First-principles data

Within LDA, CdAuSb [P4/nmm] is found to have a computed energy band gap of 0.00 eV.

Ge₃Si₃VW₂ [Cm] (biaxially strained by -3% in the (001) plane) was studied in PBEsol, where its computed energy band gap equals 0.00 eV.

Within PBEsol, ReS₂Se₂V [P3m1] is found to have a computed energy band gap of 0.00 eV.

Within SCAN, cubic SZn ([001] axis strained uniaxially by -1.6%) is found to have a computed energy band gap of 2.47 eV. In experiments on unstrained SZn (sphalerite, F-43m), the band gap is 3.6 eV.

Within MS2, Ba₄O₅Pb [I4/mmm] is found to have a computed energy band gap of 1.14 eV.

Within PBE, Cd₃S₂Se [I4/mmm] is found to have a computed energy band gap of 0.00 eV.

Within PBEsol, CsCdI2Br [Pmmm] (-1.2% uniaxial strain along [010]) is found to have a computed energy band gap of 1.34 eV.

Within HSE06, Sr2InVO6 [P4/mmm] is found to have a computed energy band gap of 0.00 eV.

LiAgF2 [P4/mmm] was studied in PBEsol (remark: doubtful: the gap is so narrow that the bands may be crossed or inverted), where its computed energy band gap equals 0.13 eV.

Within PBE0@PBE, Ag₆I₂STe [C2] ([001] axis strained uniaxially by -0.75%) is found to have a computed energy band gap of 1.95 eV.

Al₃Cu₂Ir [Fmm2] (3 GPa) was studied in r2SCAN, where its computed energy band gap equals 0.00 eV.

Within AM05, KBiZr2O6 [Pmm2] (at 10 GPa) is found to have a computed energy band gap of 3.47 eV.

Within WC, K2BaGeO4 [I-4] (at 12 GPa) is found to have a computed energy band gap of 3.46 eV.

A nanosheet of S₂V (+3% in-plane uniaxial strain perpendicular to the shortest lattice vector) was studied in r2SCAN, where its computed energy band gap equals 0.00 eV.

Fe₁₂PdPt₃ [I4/mmm] ([001] axis strained uniaxially by +2%) was studied in r2SCAN, where its computed energy band gap equals 0.00 eV.

Zr2CN [P4/mmm] (P4/mmm order with 67% unlike pairs) was studied in PBE, where its computed energy band gap equals 0.00 eV.

Ba₂O₆RuSn [P4/mmm] (biaxially strained by -1% in the (001) plane) was studied in PBEsol, where its computed energy band gap equals 0.00 eV.

MoSe₄Ta [P6̄m2] (1.5 GPa) was studied in LDA, where its computed energy band gap equals 0.00 eV.

Within HSE06@PBE, anti-K2NiF4-type OSb₂Sr₄ is found to have a computed energy band gap of 1.69 eV.

WZ AsGa (biaxially strained by -1.2% in the (0001) plane) was studied in PBE+D3(BJ), where its computed energy band gap equals 0.46 eV. When unstrained AsGa (F-43m) is measured, the band gap is 1.42 eV (300 K, bulk).

Al₂CS [R3m] (+1% [11̄00] uniaxial strain, lateral dimensions fixed) was studied in HSE06@PBE, where its computed energy band gap equals 1.79 eV.

IrPdPt₂Si₄ [Pm] (biaxially strained by +1% in the (001) plane) was studied in r2SCAN, where its computed energy band gap equals 0.00 eV.

C₅Ge [P3m1] (biaxially strained by +1.2% in the (0001) plane) was studied in r2SCAN, where its computed energy band gap equals 1.42 eV.

Se₃SnSr [Pnma] was studied in HSE06@PBE, where its computed energy band gap equals 0.84 eV.

CdO₃Sn [R32] (biaxially strained by +1% in the (112̄0) plane) was studied in HSE06@PBE, where its computed energy band gap equals 1.78 eV. When unstrained CdO3Sn (Pnma) is measured, the band gap is 3.0 eV (powder).

Within GFN1-xTB (tight binding), 4H-Ge [P63/mmc] (+2.25% shear strain between [1-100] and [0001]) is found to have a computed energy band gap of 0.00 eV.

Within HSE06@PBE, MgZnF4 [Cmmm] (-2.25% biaxial strain in the (001) plane, other dimensions held) is found to have a computed energy band gap of 7.80 eV.

O₈Ru₃W [C2/m] (biaxially strained by -1.5% in the (010) plane) was studied in PBEsol, where its computed energy band gap equals 0.00 eV.

MoPtSi₄Ti₂ [Pm] (biaxially strained by +3% in the (001) plane) was studied in PBEsol, where its computed energy band gap equals 0.00 eV.

Within PBE0@PBE, BaO₄S [F4̄3m] is found to have a computed energy band gap of 7.02 eV.

ordered Sn₀.₂Ge₀.₈Se₀.₄Te₀.₆ [Cm] was studied in HSE06, where its computed energy band gap equals 0.25 eV.

Ag2CuSn [Pmn21] was studied in TPSS, where its computed energy band gap equals 0.00 eV.